Cu2MnO3 in Ama2 | DFT (r2SCAN) | E_f -1.12 eV/atom
Hg3O in P42/ncm | the learned potential PET-MAD, at its own relaxed structure and not DFT's | mean atomic volume of the MLFF-optimized structure 25.03 Å³/atom | MLIP formation energy (MLIP-relaxed structures) -0.181 eV/atom | formation energy with respect to competing phases, with relaxations and energies from the same ML interatomic potential 22 meV atom⁻¹
Na3Li5Fe4O12 in C2 | r2SCAN+U | D_calc 3.79 g/cc | ΔE vs. competing phases 24 meV atom⁻¹
La2CoNiZn2 in Pmc21 | DFT-PBE | bulk modulus 70 GPa
PrOS in Cmce | DFT-PBE | E_f -2.49 eV/atom
Cs3SrF5 in Amm2 | DFT (r2SCAN) | D_calc 4.23 g/cc | ΔE vs. competing phases 32 meV atom⁻¹ | crystal binding energy relative to isolated atoms 4.20 eV/atom
rubidium hexafluorotantalate(V) (RbTaF6) in P63/mmc | DFT-PBE | E_f -3.28 eV/atom
BaSbO2(OH)3 in C2/m | r2SCAN+rVV10 | D_calc 5.19 g/cc | ΔE vs. competing phases 27 meV atom⁻¹ | crystal binding energy relative to isolated atoms 4.39 eV/atom
zinc(II) chloride (ZnCl2) in P-31m | DFT (r2SCAN) | D_calc 3.76 g/cc | ΔE vs. competing phases 106 meV atom⁻¹ | crystal binding energy relative to isolated atoms 2.63 eV/atom; vs lab value: ZnCl2 (phase not stated): cohesive energy = 188.6 kcal/mol; ZnCl2 (tetragonal): density = 2.91 g/cm³ (298 K)
Ca2SbCl in I41/amd | HSEsol | calculated energy gap 1.59 eV
ErRhZn in Pnma | DFT (r2SCAN) | D_calc 10.24 g/cc | ΔE vs. competing phases -16 meV atom⁻¹ | DOS(E_F) 0.42 per eV per atom
K2PuCl6 in C2/m | r2SCAN+rVV10 | V/N 29.2 Å³/atom; vs lab value: volume = 31.14 Å³/atom (diffraction)